Calculated properties

La2CSe in No. 194; HSE12s; computed band gap Eg 0.46 eV
Sc4Zr2In2ON in I4/mmm; r²SCAN; computed band gap Eg 0.00 eV
RuZrLiAs in No. 216, cell parameters taken from LiZrRuSb; LDA (VWN); computed band gap Eg 0.00 eV
CsRbHOBr in P1, on the lattice of CsRbHOCl; HSE06; computed band gap Eg 4.80 eV
Ga2Tl2S3Te in No. 156; GW (G0W0@PBE); computed band gap Eg 0.37 eV
A15 V3Au in Pm-3n; HSEsol; computed band gap Eg 0.00 eV [lab value: band gap = 0 eV (A15, a metal, no gap)]
Nb2NiO6 in No. 12; HSE06; computed band gap Eg 4.21 eV [lab value: Nb2NiO6 (columbite-type orthorhombic, Pbcn): band gap = 2.2 eV]
4H-SnS2, -1.2% axial strain in the [11-20] direction; HSE06+D3(BJ); computed band gap Eg 2.10 eV [lab value: unstrained SnS2 (4-layer polytype, P63mc): band gap = 2.22 eV (optical absorption)]
chalcopyrite ZnGeN2; r²SCAN; computed band gap Eg 2.02 eV [lab value: ZnGeN2 (Pna21): band gap = 3.2 eV]
CuBa2LiP2 in No. 187; HSE12s; computed band gap Eg 0.99 eV
ordered Sn2.5Si0.5Pb2 in No. 160; HSE06; computed band gap Eg 0.00 eV
TiCrSi3C5 in No. 156; PBEsol+DMFT; computed band gap Eg 0.00 eV
Ga3ScZn2O8 in No. 166; TASK; computed band gap Eg 4.36 eV
V2Zr4C3 in No. 157, cell parameters taken from Nb4V2C3; HISS; computed band gap Eg 0.00 eV
LiCaAs in P-6m2; HSE06; computed band gap Eg 0.84 eV
SnHfS4 in No. 15; DD-RSH-CAM; computed band gap Eg 1.74 eV
InSc2N3 in No. 139, 20 GPa; HSE06; computed band gap Eg 1.44 eV
ordered MgTe0.5Se0.5 in No. 26; evGW@r2SCAN; computed band gap Eg 3.88 eV
1T-SnSe2 in P-3m1; HSE06+D3(BJ); computed band gap Eg 1.29 eV [lab value: band gap = 1.0 eV (n-type)]
CoGe2 in No. 140; vdW-DF3-opt2; computed band gap Eg 0.00 eV [lab value: CoGe2 (phase not stated): band gap = 0 eV (metallic, no gap)]
PtHf2Si2 in No. 71; HSE06; computed band gap Eg 0.00 eV
Ge3Si in R3m, +2% biaxial strain in the (0001) plane, other dimensions held; HSE12; computed band gap Eg 0.94 eV
La2SeO5 in No. 39; TPSSh; computed band gap Eg 4.55 eV
KLuSe2 in P-3m1; RS-DDH; computed band gap Eg 3.34 eV
TiTaSi2 in P2/m; SG4; computed band gap Eg 0.00 eV
SnPb5S4Se2 in No. 164; LC-ωPBE; computed band gap Eg 4.29 eV
GaMn2AgSe4 in No. 121; GW (G0W0@HSE06) (remark: not the ground state); computed band gap Eg 1.87 eV
MgHg4STe4 in I-4m2, at 3 GPa; HISS+SOC; computed band gap Eg 0.75 eV
Au4Ag4Se3S in No. 8; LDA; computed band gap Eg 0.90 eV
AgCsI2 in No. 129; DD-r2SCANH; computed band gap Eg 3.55 eV
TaRbF6 in No. 225, +2% axial strain in the [111] direction; r2SCANh; computed band gap Eg 8.29 eV
MoTiS3Se in No. 156; BEEF-vdW; computed band gap Eg 0.00 eV